DFT results

## NpFeSi2 (space group P2_1/m, monoclinic)
r2SCAN results
cell volume per atom: 16.5 A^3/atom

## PdSe6Cl2 (space group P2_1/c, monoclinic)
r²SCAN+rVV10 results
cell volume per atom: 25.9 A^3/atom

## Ca2Hf5O12 (space group P1, triclinic)
PBE results
cell volume per atom: 12.7 A^3/atom

## Li4NbSe2Cl3 (space group P-6m2)
HSE06+D3 results
cell volume per atom: 15.9 A^3/atom

## LiMn4O5 (space group P2, monoclinic)
r²SCAN+U results
cell volume per atom: 12.2 A^3/atom

## Ba2Mg(BO3)2 (space group R-3m, rhombohedral)
r²SCAN+rVV10 results
cell volume per atom: 12.3 A^3/atom
observed: volume = 12.38 Å³/atom (diffraction)

## LaYNb2O8 (space group I-4)
r2SCAN results
cell volume per atom: 13.2 A^3/atom

## ErAlO3 (space group Cmcm, orthorhombic)
r2SCAN results
cell volume per atom: 9.9 A^3/atom

## PNH3Cl3 (space group Cm, monoclinic)
r²SCAN+D4 results
cell volume per atom: 17.3 A^3/atom

## GdPtHg (space group P-62m, hexagonal)
r2SCAN results
cell volume per atom: 21.9 A^3/atom

## LiGaSi (space group F-43m)
PBE results
cell volume per atom: 17.2 A^3/atom
observed: volume = 18.83 Å³/atom (diffraction)

## Mg(OH)F (space group Pnma, orthorhombic)
PBE results
cell volume per atom: 9.4 A^3/atom
observed: volume = 9.10 Å³/atom (diffraction)

## NaAgBi2S4 (space group Imma)
r2SCAN results
cell volume per atom: 23.0 A^3/atom

## Pd2PtGa (space group P4/mbm, tetragonal)
r2SCAN results
cell volume per atom: 14.8 A^3/atom

## EuGa2 (space group P63/mmc)
r2SCAN results
cell volume per atom: 22.2 A^3/atom
observed: EuGa2 (Imma): volume = 22.42 Å³/atom (diffraction)

## BaFeOSI (space group C2/m, monoclinic)
r2SCAN results
cell volume per atom: 29.4 A^3/atom

## VCl2 (space group Pmmn, orthorhombic)
r²SCAN+U results
cell volume per atom: 22.7 A^3/atom

## Cs3PtF (space group R-3c, rhombohedral)
r²SCAN+rVV10 results
cell volume per atom: 34.2 A^3/atom

## K2TlAgF6 (space group P21/c)
r2SCAN results
cell volume per atom: 17.1 A^3/atom

## RbNbBr3 (space group P6_3/mmc, hexagonal)
PBE results
cell volume per atom: 31.9 A^3/atom

## Tl2Ca(CO3)2 (space group P-6m2, hexagonal)
optB86b-vdW results
cell volume per atom: 19.5 A^3/atom

## UBO4 (space group I4_1/amd, tetragonal)
r2SCAN results
cell volume per atom: 10.7 A^3/atom

## elpasolite-type Rb2NaAlF6
r2SCAN results
cell volume per atom: 14.1 A^3/atom

## antifluorite Ir2P
PBE results
cell volume per atom: 14.5 A^3/atom
observed: volume = 14.19 Å³/atom (diffraction)

## Eu3SbN (space group Pm-3m, cubic)
r2SCAN results
cell volume per atom: 25.2 A^3/atom

## BiCuI4 (space group Imma, orthorhombic)
HSE06+D3 results
cell volume per atom: 35.3 A^3/atom

## Na3Ga5O9 (space group C2, monoclinic)
r2SCAN results
cell volume per atom: 11.3 A^3/atom

## SrSn3 (space group R-3m, rhombohedral)
r2SCAN results
cell volume per atom: 29.7 A^3/atom

## GeS2Br6F6 (space group P-3, trigonal)
HSE06+D3 results
cell volume per atom: 22.6 A^3/atom

## Ba2CuF6 (space group Cmce, orthorhombic)
r2SCAN results
cell volume per atom: 15.0 A^3/atom
observed: volume = 15.09 Å³/atom (diffraction)

## Ti2BBi2 (space group P63/mmc)
PBE results
cell volume per atom: 22.4 A^3/atom

## CsP2O4N (space group Cm, monoclinic)
r2SCAN results
cell volume per atom: 16.3 A^3/atom